First-principles data

orthorhombic C5H3I2N (Fmm2) (under 3 GPa pressure) was studied in PBEsol0, where its computed lowest direct band-gap energy E_dir equals 4.880 eV. Within revPBE0, triclinic C8H6N2O2S4 (P-1) is found to have a computed lowest direct band-gap energy E_dir of 2.610 eV. tetragonal Sr2Ca2Bi2Se (I4/mmm) (under 2 GPa pressure) was studied in hybrid DFT (HSE06), where its computed lowest direct band-gap energy E_dir equals 1.054 eV and its median optical transition energy E_med equals 3.199 eV. triclinic Na4AuI2Cl (P-1) was studied in hybrid DFT (HSE06), where its computed lowest direct band-gap energy E_dir equals 2.756 eV. Within TASK, hexagonal gallium telluride (P63/mmc) (under 4 GPa pressure) is found to have a computed lowest direct band-gap energy E_dir of 1.895 eV. In experiments on GaTe (P63/mmc), the smallest direct gap is 1.45 eV (film, optical transmission). C16Co3CrNO14 (P21/m) (at 2 GPa) was studied in hybrid DFT (HSE06), where its computed lowest direct band-gap energy E_dir equals 2.908 eV. rhombohedral CeNF (R-3m) was studied in revM06, where its computed lowest direct band-gap energy E_dir equals 4.410 eV. Within SCAN0, orthorhombic Ga2BiSbO8 (Immm) is found to have a computed lowest direct band-gap energy E_dir of 2.536 eV. Within DFT (PBEsol), tetragonal SrMoS4 (I41/amd) (biaxially strained by +4.5% in the (001) plane) is found to have a computed lowest direct band-gap energy E_dir of 1.153 eV. MgTe (P-3m1) was studied in HSE06+D3(BJ), where its computed lowest direct band-gap energy E_dir equals 2.445 eV. Experimentally, MgTe (F-43m) has a band gap of 3.6 eV. hexagonal perovskite barium nickelate (biaxially strained by +2% in the (11-20) plane) was studied in DFT (r2SCAN), where its computed lowest direct band-gap energy E_dir equals 1.658 eV. CsCoC4O4 (I-4) (-1% biaxial strain in the (001) plane) was studied in hybrid DFT (HSE06), where its computed lowest direct band-gap energy E_dir equals 5.184 eV. rhombohedral MgPb3S3Se (R3m) (biaxially strained by +1.5% in the (0001) plane) was studied in revPBE0, where its computed lowest direct band-gap energy E_dir equals 1.731 eV and its median optical transition energy E_med equals 4.421 eV. Within DD-r2SCANH, YGaI2Cl2 (P-1) (+2% biaxial strain in the (001) plane, other dimensions held) is found to have a computed lowest direct band-gap energy E_dir of 3.626 eV. NaScW2O8 (P-3m1) (on the lattice of NaAlW2O8) was studied in DFT (PBEsol), where its computed lowest direct band-gap energy E_dir equals 4.084 eV. Within hybrid DFT (HSE06), MgGa2GeN4 (Pmm2) (on the lattice of MgGa2SnN4) is found to have a computed lowest direct band-gap energy E_dir of 1.867 eV.